When MnNi5 (No. 189) is calculated with r²SCAN, the log moment slope with log volume is 0.68 and the hydrostatic bulk modulus is 191 GPa.
We ran r²SCAN on La2FeC4 (Ibam) and found that its log moment slope with log volume is 2.28 and its hydrostatic bulk modulus is 104 GPa.
We ran r²SCAN on ZrNb3Zn8 (No. 156) and found that its log moment slope with log volume is 1.15 and its hydrostatic bulk modulus is 141 GPa.
When Sc6Ag2CO (No. 225) is calculated with r²SCAN, the log moment slope with log volume is -0.19 and the hydrostatic bulk modulus is 104 GPa.
When ZrTi2Fe9 (No. 166) is calculated with r²SCAN, the log moment slope with log volume is 0.94 and the hydrostatic bulk modulus is 154 GPa.
We ran r²SCAN on FePt9In2 (No. 123) and found that its log moment slope with log volume is 0.68 and its hydrostatic bulk modulus is 227 GPa.
When Fe5Ni3 (No. 69) is calculated with r²SCAN, the log moment slope with log volume is 0.56 and the hydrostatic bulk modulus is 182 GPa.
When Sc3Zr3MnTe2 (P-62m) is calculated with r²SCAN, the log moment slope with log volume is 1.48 and the hydrostatic bulk modulus is 71.8 GPa.
As measured, MgNi3C (Pm-3m) has a bulk modulus of 156.9 GPa (powder, synchrotron XRD in a diamond anvil cell to 32 GPa). We ran r²SCAN on perovskite MgNi3C and found that its log moment slope with log volume is 1.95 and its hydrostatic bulk modulus is 188 GPa.
We ran r²SCAN on FeCoSn4 (No. 97) and found that its log moment slope with log volume is 1.64 and its hydrostatic bulk modulus is 81.4 GPa.
We ran r²SCAN+rVV10 on La4SnBiO (No. 63) and found that its log moment slope with log volume is 0.79 and its hydrostatic bulk modulus is 59.9 GPa.
We ran r²SCAN on FePd6Al (No. 65) and found that its log moment slope with log volume is 0.04 and its hydrostatic bulk modulus is 175 GPa.
When FePd3As2 (C2/m) is calculated with r²SCAN, the log moment slope with log volume is 2.41 and the hydrostatic bulk modulus is 118 GPa.
We ran r²SCAN on Fe3Ni4Ga (No. 139) and found that its log moment slope with log volume is 0.54 and its hydrostatic bulk modulus is 186 GPa.
When NiMn2Se4 (C2/m) is calculated with r²SCAN, the log moment slope with log volume is 0.57 and the hydrostatic bulk modulus is 65.4 GPa.
We ran r²SCAN on HfCrGa5 (P4/mmm) and found that its log moment slope with log volume is 1.56 and its hydrostatic bulk modulus is 96.4 GPa.